Computed values

Compound  Symmetry  Case  Functional  Remark  Result  measured
Ni₄ScLa  F4̄3m, cubic  zirconium substitutional on scandium (Zr_Sc), 1 in every 4 substituted  r2SCAN+rVV10  -  ΔE_sub 0.6 eV  -
C₁₆N₈H₄₈BrCl₃  P1, triclinic  -  HSE  doubtful: it includes the strain energy of another functional's geometry  formation energy referenced to the P21/c phases of C₄N₂H₁₂Br and C₄N₂H₁₂Cl 0.112 meV per atom  -
VZr₂Te₆  -  neutral tellurium vacancy defect (Va_Te) (next to 2 V and 1 Zr) in a sheet, 27 atoms per supercell  HISS  doubtful  cell spin magnetic moment 7.451 Bohr magnetons  -
Ta2WGe6  C222  -  HSEsol  -  electronic density of states near the Fermi level (within about 0.4 eV) 0.236 states/eV per atom  -
SrPt2As2  P21/c  (010) surface, 6.7 Å film  GGA-PBEsol  -  workfunction 4.0 eV  -
La2Pt3Al4Sn  P-4m2  Ga substituting for Sn, 1 in 4  HSE  -  electronic density of states near the Fermi level (within about 0.4 eV) 0.491 states/eV per atom  -
Sn₃P₄  R3̄m, rhombohedral  (112̄0) facet, d_slab = 10.2 Å  GAM  -  electronic density of states near the Fermi level (within about 0.2 eV) 0.252 states/eV per atom  -
Pt2PdNi3  P3m1  (11-20) surface, 5.3 Å film  HSE  -  calculated energy band gap 0.0 eV  -
SnPd₂Se₃  P3̄m1, trigonal  (0001) facet, d_slab = 10.0 Å  HSE  -  electronic density of states near the Fermi level (within about 0.2 eV) 0.505 states/eV per atom  -
Al₆RhGe₂  P6̄2m, hexagonal  (101̄0) facet, d_slab = 17.5 Å  DFT-LDA  -  electronic density of states near the Fermi level (within about 0.2 eV) 0.270 states/eV per atom  -
HHgOF  P2₁2₁2₁, orthorhombic  cadmium substitutional on mercury (Cd_Hg), 1 in every 8 substituted  r2SCAN+rVV10  -  ΔE_sub -2.2 eV  -
Mo₃Nb₂Ti  P4/mmm, tetragonal  tantalum substitutional on niobium (Ta_Nb), 1 in every 8 substituted  rev-vdW-DF2  doubtful: it includes the strain energy of another functional's geometry  ΔE_sub -0.1 eV  -
SrRh5P2  Immm  -  vdW-DF3-opt2  -  calculated energy band gap 0.0 eV  -
Al₅GaNi₆  Cmmm, orthorhombic  neutral aluminum vacancy defect (Vac_Al) (site 2 of 3), 36 atoms per supercell  r²SCAN  -  average outward breathing displacement of the defect's nearest neighbours -0.011 Å; maximum displacement of a host atom from its unrelaxed position 0.054 Å  -
Cs₃HSe₂O₈  C2/m, monoclinic  phosphorus substitutional on oxygen (P_O) (site 2 of 3), doped with 3.12% phosphorus  HSE  -  a 11.24 Å; b-axis lattice constant 6.379 Å; c-axis lattice parameter 8.921 Å; mean nearest-neighbor distance dNN of the dopant site 1.434 Å; change in average atomic volume 1.084 %  -
Zr₁₁Y  P6/mmm, hexagonal  neutral zirconium vacancy defect (Vac_Zr) (next to 2 Y and 10 Zr), 36 atoms per supercell  HSE  -  electronic density of states near the Fermi level (within about 0.4 eV) 0.918 states/eV per atom  -
PtAu4Ag  Cmmm  neutral Pt-on-Ag antisite, 36-atom cell  r²SCAN  -  electronic density of states near the Fermi level (within about 0.4 eV) 0.303 states/eV per atom  -
Sn₂IrRhBa  P4/nmm, tetragonal  (100) facet, d_slab = 6.9 Å  GGA-PBEsol  -  calculated energy band gap 0.0 eV  -
CoCr₂  I4/mmm, tetragonal  neutral cobalt vacancy defect (Vac_Co), Co-rich limit, 27-atom supercell  HSE  doubtful: it includes the strain energy of another functional's geometry  formation enthalpy 2.2 eV  -
chalcopyrite ZnGeP2  I-42d  -  B1WC  -  calculated maximum bandgap in the neighbourhood of the Fermi energy 1.957 eV; calculated HOMO-LUMO energy gap ΔEHL 1.957 eV  band gap = 2.2 eV (chalcopyrite, 298 K)
Hg₃Tl₂Se₄  C2/c, monoclinic  sulfur substitutional on selenium (S_Se) (site 1 of 2), 1 in every 16 substituted  DD-RSH-CAM  -  calculated maximum bandgap in the neighbourhood of the Fermi energy 1.999 eV; calculated HOMO-LUMO energy gap ΔEHL 1.999 eV  undoped Hg3Tl2Se4 (C2/c): optical gap = 1.57 eV (at an unstated temperature)
MoV₆Si  Pm3̄, cubic  -  PET-OMAD-S (machine-learned potential)  -  average volume per atom 13 Å³ per atom  -
2H-SnS2  P-3m1  Mn substituting for Sn, 1 in 9  optB88-vdW  -  calculated maximum bandgap in the neighbourhood of the Fermi energy 0.645 eV; calculated HOMO-LUMO energy gap ΔEHL 0.645 eV  undoped SnS2 (P-3m1): band gap = 2.17 eV
MoWS₃Se  P3̄m1, trigonal  iodine substitutional on selenium (I_Se), 1 in every 6 substituted  HSE06+D3(BJ)  -  calculated HOMO-LUMO energy gap ΔEHL 0.000 eV  -